DFT (PBEsol) run on WTiN in P3m1 finished: Debye temperature ΘD from the average sound velocity = 515.2 K
rev-vdW-DF2 run on hexagonal boron nitride, -2.25% biaxial strain parallel to (0001) (remark: without LO-TO splitting) finished: highest-frequency Γ mode without LO–TO splitting = 1474 cm^-1; vs measured: unstrained BN (hexagonal, AA' stacking, P63/mmc): highest zone-centre phonon = 1366 cm⁻¹ (Raman spectroscopy)
CHGNet 0.3.0 (machine-learned potential) run on antifluorite magnesium silicide finished: speed of sound (longitudinal, polycrystalline) = 5.851 km/s, transverse sound velocity vt of the polycrystalline aggregate = 2.003 km/s, Debye temperature ΘD from the average sound velocity = 244.1 K; vs measured: Debye temperature = 578 K (from elastic constants, from measured elastic constants)
rSCAN run on Al4GaYN6 in Cm, using the ScGaAl4N6 cell parameters (remark: doubtful) finished: harmonic average of the effective mass of holes over crystal directions = 2.575 m_0
DFT (PBEsol) run on Co3Ge2Se2 in R-3m, -2.4% uniaxial deformation along [0001] finished: unit-cell parameter a = 5.179 Å, length of lattice vector c = 12.76 Å, mass per unit volume = 8.069 g cm⁻³, average nearest-neighbour interatomic distance = 2.332 Å, shortest Co nearest-neighbour distance = 2.227 Å, longest Co–neighbour distance in the first coordination sphere = 2.227 Å
DFT (r2SCAN) run on MgZnSSe in P3m1, at 1.5 GPa finished: calculated minimum vertical band gap = 2.590 eV
DFT (PBEsol) run on Cr3Mo in Cmmm, +2% uniaxial deformation along [010] finished: unit-cell parameter a = 2.910 Å, unit-cell edge length b = 4.237 Å, length of lattice vector c = 8.046 Å, mass per unit volume = 8.436 g cm⁻³, average nearest-neighbour interatomic distance = 2.431 Å, shortest Cr nearest-neighbour distance = 2.385 Å
PBE+D3(BJ) run on SnNbS2Se2 in P2/m, -0.8% biaxial strain parallel to (100) finished: longest Sn–neighbour distance in the first coordination sphere = 2.733 Å, out-of-plane strain normal to (100) = 0.616 %
DFT (PBE) run on Fe3Co in P4/mmm, +0.75% biaxial strain parallel to (001) finished: net spin moment = 2.27 μ_B/atom; vs measured: unstrained Fe3Co (phase not stated): saturation moment per atom = 2.5 μB (approximate peak value of Fe-Co alloys near this composition)
PBE+D3(BJ) run on InAuBr2 in P3m1, on the lattice of AgAuBr2 finished: calculated E_gap = 0.30 eV
DFT-LDA run on ordered Zr0.5Ti0.5Si in Pmc21, -2.4% biaxial strain parallel to (001) finished: average DOS within approximately ±0.2 eV of the Fermi level = 0.302 states/eV per atom
DFT (r2SCAN) run on VNb2TaC2 in Cm, +1.2% uniaxial deformation along [100] finished: average DOS within approximately ±0.2 eV of the Fermi level = 0.310 states/eV per atom, strain energy = 0.893 meV atom⁻¹, σ_uniaxial (tensile > 0) = 2.126 GPa
hybrid DFT (HSE06) run on NaBa3Ru2O9 in P63/mmc (remark: not the ground state) finished: calculated E_gap = 0.00 eV
DFT (r2SCAN) run on beta-Ti3Au in Pm-3n finished: volume = 16.5 A^3/atom; vs measured: volume = 16.54 Å³/atom (diffraction)
DFT (PBEsol) run on Ni in Fm-3m finished: mass per unit volume = 9.393 g cm⁻³, average nearest-neighbour interatomic distance = 2.448 Å, unit-cell parameter a = 3.462 Å, average of the 12 shortest interatomic distances from the Ni site = 2.448 Å; vs measured: density = 8.908 g/cm³ (298 K), a = 3.52 Å
DFT (r2SCAN) run on TlRbO in P4/nmm finished: calculated minimum vertical band gap = 1.215 eV
MS2 run on Ni2RuGe in Fm-3m, using the RuNi2Cd cell parameters finished: net spin moment = 0.47 μ_B/atom
DFT (r2SCAN) run on HfGeTe4 in Cmc21 finished: volume = 31.0 A^3/atom; vs measured: volume = 29.03 Å³/atom (290 K, diffraction)
DFT (PBE) run on cubic perovskite CaHfO3 in Pm-3m (remark: doubtful) finished: harmonic average of the effective mass of holes over crystal directions = 1.297 m_0
GW (G0W0@LDA) run on MgTe in F-43m finished: calculated E_gap = 3.60 eV; vs measured: band gap = 3.4 eV (zincblende, direct, low temperature)
rev-vdW-DF2 run on CdGeO2 in P4mm (remark: doubtful: the cell is unstable against strain in DFT) finished: elastic modulus C11 = -33.35 GPa, elastic modulus C12 = 150.4 GPa, elastic modulus C13 = 29.15 GPa, elastic modulus C33 = 28.14 GPa, elastic modulus C44 = -37.01 GPa
GFN1-xTB (tight binding) run on ordered Sn0.1Si0.4Ge0.5 in Cm finished: harmonic average of the effective mass of holes over crystal directions = 0.180 m_0
PBE+D3(BJ) run on 1T-TaS2 in P-3m1 finished: mass per unit volume = 7.342 g cm⁻³, average nearest-neighbour interatomic distance = 2.466 Å, unit-cell parameter a = 3.327 Å, length of lattice vector c = 5.782 Å, average of the 6 shortest interatomic distances from the Ta site = 2.466 Å; vs measured: density = 7.1 g/cm³ (1s, pycnometry), a = 3.36, c = 5.9 Å (octahedral coordination)
MACE-MPA-0 (machine-learned potential) run on ordered CuIn0.75Ga0.25O2 in P-3m1 (remark: without LO-TO splitting) finished: highest-frequency Γ mode without LO–TO splitting = 650 cm^-1
DFT (PBE) run on Hg3Zn3TeS2Se3 in P31m finished: unit-cell parameter a = 7.287 Å, length of lattice vector c = 6.948 Å, mass per unit volume = 6.375 g cm⁻³, average nearest-neighbour interatomic distance = 2.500 Å
DFT (PBEsol) run on AlGaNAs in P3m1 finished: volume = 16.1 A^3/atom
RPBE run on Ni5Pd2PtSi8 in Pm finished: calculated E_gap = 0.00 eV
DFT (r2SCAN) run on ordered W0.5Mo0.5Se2, nanosheet finished: electron affinity (EA) = 5.17 eV
DFT (PBE) run on Pt2Mn4C in Fd-3m finished: E_f = 0.00 eV atom⁻¹
DFT (PBE) run on Zn4CuMgO6 in P3m1, +1.5% biaxial strain parallel to (0001) finished: net spin moment = 0.04 μ_B/atom
PET-OMAD-S (machine-learned potential) run on MgRu in P4/mmm finished: frequency of the lowest Γ-point optical mode (negative values denote imaginary frequencies) = 209.5 cm^-1
DFT (PBE) run on copper zinc tin sulfide in I-42m, +1.6% biaxial strain parallel to (001) finished: strain energy = 2.409 meV atom⁻¹, average in-plane normal stress (+ tensile, − compressive) = 1.242 GPa